DFT results

- SnO2 (P63mc): PBE+D3(BJ) volume 13.3 Å³ per atom [experiment: SnO2 (P42/mnm): volume 11.91 Å³/atom (diffraction)]
- cubic PbSi5N8 (F-43m, No. 216): DFT-PBEsol volume 9.3 Å³ per atom
- SnSiO4 (P-3m1): RPBE volume 22.6 Å³ per atom
- monoclinic WMoGe2Si2 (Cm, No. 8): DFT-PBEsol volume 14.1 Å³ per atom
- monoclinic YAlGa6N8 (C2/m, No. 12): DFT-r2SCAN volume 10.0 Å³ per atom
- LaBiAl2O6 (I-42m), at 1.5 GPa: DFT-PBE volume 11.0 Å³ per atom
- Ba2ZrNbO6 (P4/mmm), started as P4mm: DFT-PBE volume 14.6 Å³ per atom
- tetragonal ThIr2Si2 (P4/nmm, No. 129), under biaxial strain of +1.5% in the (001) plane: DFT-r2SCAN volume 17.6 Å³ per atom
- monoclinic TaMo3 (P2/m, No. 10): MACE-MPA-0 (machine-learned potential) volume 16.3 Å³ per atom
- tetragonal tungsten disilicide: AM05 volume 13.3 Å³ per atom [experiment: volume 13.48 Å³/atom (diffraction)]
- monoclinic SnSi5Ge6 (C2, No. 5), +1% uniaxial strain parallel to [010]: SevenNet-l3i5 (machine-learned potential) volume 23.0 Å³ per atom
- rhombohedral InScO3 (R32, No. 155): revTPSS volume 12.5 Å³ per atom
- cubic LaPbAlNbO6 (F-43m, No. 216): DFT-PBE volume 12.3 Å³ per atom
- tetragonal Cd5S2Se2Te (I-4m2, No. 119): Stillinger-Weber (force field) volume 27.6 Å³ per atom
- hexagonal Lu3Mn3Ga2Si (P-6, No. 174), under biaxial strain of -1% in the (0001) plane: DFT-PBEsol volume 17.1 Å³ per atom [experiment: unstrained Lu3Mn3Ga2Si (P-62m): volume 18.78 Å³/atom (diffraction)]
- tetragonal CaSnF4 (P4/nmm, No. 129): PBE+D3(BJ) volume 15.1 Å³ per atom